r2SCAN+U run on BaGd2NiO5 (Immm) finished: maximum local moment m_max = 6.86 μB, magnetization = 0.00 T, energy by which FM order is favored over the best competing order = -22 meV per magnetic atom
r2SCAN+rVV10 run on Ge2P4Sr3 (P2_1/c) finished: cell volume per atom = 25 Å^3/atom; vs measured: volume 25.29 Å³/atom (diffraction)
DFT-r2SCAN run on LiNa2O4U (I4/mmm) finished: formation energy from the elements = -2.7 eV/atom
Boltzmann equation in r2SCAN+rVV10 run on MgCd4S5 (I-4) finished: fractional contribution of intermode tunnelling to κ_ph at T = 300 K from the phonon Boltzmann equation in r2SCAN = 1.43 %, max-to-min anisotropy ratio of the phonon thermal conductivity at 300 K from r²SCAN BTE calculations = 1.26, r2SCAN BTE phonon thermal conductivity κ_ph in the direction of poorest heat conduction at 300 K = 5.81 W/m·K, average frequency-normalised phonon linewidth at 300 K (Boltzmann transport, r2SCAN) = 1.20 %, lattice thermal conductivity (κ_xx + κ_yy + κ_zz)/3 at 300 K (r2SCAN, BTE) = 6.81 W/m·K
Meep, on r2SCAN with the gap of HSE06 run on ordered In0.75Ga0.25P (P-43m) finished: wire-grid PER at 193 nm = 23.3 dB, wire-grid transmission for the passed polarisation at 193 nm = 37 %
r2SCAN+DMFT at 600 K with a fixed double counting, paramagnetic, with an assumed rate for phonons run on Al5Co6Mn (Cmmm) finished: ρ_DMFT(600 K) = 158 μΩ cm
ensemble Monte Carlo (on r2SCAN's valleys corrected by HSE06) run on ordered Mg0.5Cd0.5Te (P-4m2) finished: electron drift velocity reduction from E_peak to 2E_peak = 23 %, maximum electron drift velocity = 1.44 10⁷ cm/s, electric field to reach 90% of the maximum electron drift velocity = 23 kV/cm, μ_e along the field (Monte Carlo) = 610 cm² V⁻¹ s⁻¹, field E_peak of maximum electron drift velocity = 31 kV/cm, average electron energy at 100 kV/cm = 0.784 eV
Boltzmann equation in r2SCAN+D4 run on Ge2Te3 (P-31m) finished: fractional contribution of intermode tunnelling to κ_ph at T = 300 K from the phonon Boltzmann equation in r2SCAN = 6.00 %, mean relative phonon linewidth at 300 K (dispersion-corrected r2SCAN) = 2.8 %
DFT-HSE06 run on stillwellite-type BO5PSr finished: calculated minimum vertical gap between the valence and conduction bands = 7.43 eV
DFT-r2SCAN run on GeHfTe3 (Pnma) finished: bulk modulus B_0 = 15 GPa
DFT-r2SCAN run on MgIn5S8 (R-3m), (01-12) surface finished: E_surf = 0.3 J/m2
DFT-r2SCAN run on ThFe2Ge2 (I4/mmm) finished: cell volume per atom = 18 Å^3/atom
HSE06+D3 run on CdIn4SSb4 (R3m) finished: calculated VBM–CBM gap = 0.4 eV
r2SCAN, harmonic run on NbCuSi (Pnma), element: Cu finished: lowest optical phonon frequency ω_opt(Γ) in r2SCAN (< 0 if imaginary) = 93 cm-1, r2SCAN wavenumber of the highest optical mode at Γ excluding the non-analytical term = 396 cm-1, r2SCAN minimum phonon frequency ω_min over cell-doubling modes (< 0 if imaginary) = 77 cm-1, r2SCAN most negative phonon frequency (0 if no imaginary modes) = 0 cm-1, maximum phonon frequency (r2SCAN) = 411 cm-1, mean phonon wavenumber at the r²SCAN level = 240 cm-1
DFT-r2SCAN run on Ca2FeNbO6 (P2_1/c) finished: maximum local moment m_max = 3.92 μB, magnetization = 0.00 T, energy by which FM order is favored over the best competing order = -30 meV per magnetic atom
DFT-r2SCAN run on La2Ni3Ga (R-3m) finished: calculated VBM–CBM gap = 0.0 eV